PbSn$_{3}$Se$_{2}$Te$_{2}$ [Fmm2] by optB86b-vdW -> formation energy -0.39 eV/atom
NiCo2Si2 [P3m1] by PET-OMat-S (machine-learned potential) -> lowest optical phonon at the zone centre (negative if imaginary) 134.1 cm⁻¹
Rh2Ru [Immm], on the lattice of Rh2Ni by PBEsol -> density of states within about 0.2 eV of the Fermi level 0.859 states/eV per atom, mean Fermi velocity 5.298 10⁵ m/s
LaAlTe2 [Pm] by r²SCAN+SOC -> mean electron effective mass 0.43 m_e
Pd$_{2}$CuV [P4/mmm] by PBEsol -> density of states within about 0.4 eV of the Fermi level 0.854 states/eV per atom, highest zone-centre vibration of the computed cell 266.1 cm⁻¹
LaPdPb2Si [I4mm] by r²SCAN+rVV10+SOC -> density of states within about 0.2 eV of the Fermi level 0.278 states/eV per atom
PbBaSe$_{2}$ [P6$_{3}$/mmc] by HSE12+SOC -> bulk modulus 44 GPa
SnB2O3F2 [P31m] by r²SCAN+rVV10 -> lattice constant a 4.497 Å, lattice constant c 4.670 Å, density 4.596 g/cm³, mean distance to the nearest neighbour 1.545 Å; vs observed: a = 4.507 Å (single crystal, single-crystal X-ray diffraction)
ordered Sn$_{0.375}$Ge$_{0.625}$ [P$\bar{4}$m2], -0.75% equibiaxial strain in (110) by PBEsol (remark: without LO-TO splitting) -> highest zone-center phonon frequency 251 cm-1
Al$_{2}$Fe$_{7}$ [P$\bar{3}$m1], P = 9 GPa by PBEsol+SOC -> density of states within about 0.2 eV of the Fermi level 0.872 states/eV per atom, largest spin moment on one atom 2.286 μB, largest orbital moment on one atom, in size 0.064 μB
ordered Cd$_{0.75}$Hg$_{0.25}$Te [R3m] by DD-r²SCANH -> calculated band gap 1.03 eV; vs observed: Cd0.75Hg0.25Te (alloy, F-43m): optical gap = 1.15 eV (film, electrodeposited as x = 0.72, annealed at 300 C with Hg loss, optical absorption)
WMn2 [Fd-3m] by PBEsol -> formation energy -0.13 eV/atom